{"formula": "In2GaYN4", "sg": "Pm", "xc": "r²SCAN", "length of lattice vector a [Å]": 5.521, "lattice parameter b [Å]": 3.519, "cell length c [Å]": 6.198, "volumetric mass density [g/cm^3]": 6.128, "average nearest-neighbour interatomic distance [Å]": 2.073, "angle between the a and c axes of the conventional cell [degrees]": 90.42}
{"formula": "HfZrTiSiO8", "sg": "I-4m2", "xc": "CHGNet 0.3.0 (machine-learned potential)", "volume per atom [Å³/atom]": 11.8}
{"formula": "In2Ga4Se3S3", "case": "atomically thin sheet, +6% uniaxial strain along the shortest lattice vector", "xc": "GGA-PBEsol", "strain energy per atom [meV per atom]": 19.71, "uniaxial stress (tension positive) [N/m]": 3.357}
{"formula": "RbN2", "sg": "I4/mmm", "case": "-1.5% biaxial strain in the (100) plane", "xc": "r²SCAN", "lowest optical phonon frequency at Γ (imaginary shown as negative) [cm-1]": 166.6}
{"formula": "antiperovskite MnFe3N", "case": "-1% axial strain in the [110] direction", "xc": "LDA", "calculated VBM–CBM gap [eV]": 0.00}
{"formula": "SnGeSb4S8", "sg": "C2/m", "xc": "rVV10", "conduction-band effective mass [mₑ]": 0.22}
{"formula": "NaLiTa2O6", "sg": "R3", "xc": "MACE-MPA-0 (machine-learned potential)", "remark": "without LO-TO splitting", "highest optical phonon frequency at Γ [cm-1]": 917}
{"formula": "GaAl3N4", "sg": "Cc", "xc": "r²SCAN", "length of lattice vector a [Å]": 10.78, "lattice parameter b [Å]": 6.223, "cell length c [Å]": 5.392, "volumetric mass density [g/cm^3]": 4.026, "average nearest-neighbour interatomic distance [Å]": 1.893, "angle between the a and c axes of the conventional cell [degrees]": 109.5}
{"formula": "InGaN2", "sg": "Cm", "case": "biaxially strained by +2.4% in the (010) plane, cell otherwise fixed", "xc": "GGA-PBEsol", "strain energy per atom [meV per atom]": 16.13, "average in-plane stress (tensile positive) [GPa]": 8.277}
{"formula": "SnWO5", "sg": "Pm", "case": "+3.6% shear, axes [100] and [010]", "xc": "GGA-PBE", "distance from tungsten to the closest atom in its first coordination shell [Å]": 1.807, "longest center-to-vertex distance in the W coordination polyhedron [Å]": 2.074}
{"formula": "BaSn3", "sg": "Pm-3m", "xc": "WC", "volume per atom [Å³/atom]": 29.2, "experiment": "BaSn3 (P63/mmc): volume = 30.93 Å³/atom (120 K, diffraction)"}
{"formula": "BaSbCl", "sg": "Cc", "case": "+1.5% uniaxial strain along [010]", "xc": "GGA-PBE", "remark": "doubtful; without LO-TO splitting", "highest optical phonon frequency at Γ [cm-1]": 124}